Calculated properties

triclinic C18H21O6P in P1 by HSE06 => theoretical bandgap 4.99 eV
rhombohedral Bi1 O6 Sb1 Zn2 in R3 by HSE06 => theoretical bandgap 3.55 eV
tetragonal Mg1 Sn1 Th1 in I4/mmm by r2SCAN => theoretical bandgap 0.00 eV
orthorhombic Ir5 Ni1 in Amm2 by r2SCAN => theoretical bandgap 0.00 eV
monoclinic Cu1 Mo2 O8 Sb1 in C2/c by HSE06 => theoretical bandgap 1.53 eV
monoclinic Cd1 Cs4 Sn2 Zn1 in C2/m by HSE06 => theoretical bandgap 0.83 eV
monoclinic Ba1 Ge1 S3 in C2/m by HSE06 => theoretical bandgap 3.20 eV
NiFe2Se4 in C2/m by HSE06 => theoretical bandgap 0.00 eV
triclinic Au2 Ba1 S1 Se3 Si1 in P1 by HSE06 => theoretical bandgap 1.45 eV
L21 Cu2MnAl by r2SCAN => theoretical bandgap 0.00 eV; vs expt.: band gap = 0 eV (Heusler, metallic, no gap)
monoclinic Ca1 Fe1 La1 Ni1 O6 in Pc by HSE06 => theoretical bandgap 0.26 eV
tetragonal Co1 La1 N1 Si1 in P4/nmm by r2SCAN => theoretical bandgap 0.00 eV
rhombohedral Ge1 S3 Sc8 Se4 in R-3m by HSE06 => theoretical bandgap 0.00 eV
AlSe in R-3m by HSE06 => theoretical bandgap 1.83 eV
C10H22MgN4O16P4 in P-1 by HSE06 => theoretical bandgap 5.77 eV
monoclinic Cl5 La4 P1 in C2/m by HSE06 => theoretical bandgap 0.00 eV
rhombohedral Sm2Fe17N3 by r2SCAN (remark: 4f levels left out) => theoretical bandgap 0.00 eV
cubic Ba1 Ga1 Pd1 in P2_13 by r2SCAN => theoretical bandgap 0.00 eV
monoclinic Bi1 Li4 O6 Tl1 in C2 by HSE06 => theoretical bandgap 2.77 eV
Si in P2221 by HSE06 => theoretical bandgap 1.44 eV; vs expt.: Si (diamond cubic, Fd-3m): band gap = 1.1 eV
cubic Pu1 Rh3 in Pm-3m by r2SCAN => theoretical bandgap 0.00 eV; vs expt.: band gap = 0 eV (AuCu3 type, metallic, no gap)
Sc4SbS3 in P63/mmc by HSE06 => theoretical bandgap 0.00 eV
tetragonal Ga4 Ir1 Rh1 in I4_1/amd by r2SCAN => theoretical bandgap 0.00 eV
orthorhombic Pu1 Rb1 Te3 Zn1 in Cmcm by HSE06 => theoretical bandgap 1.64 eV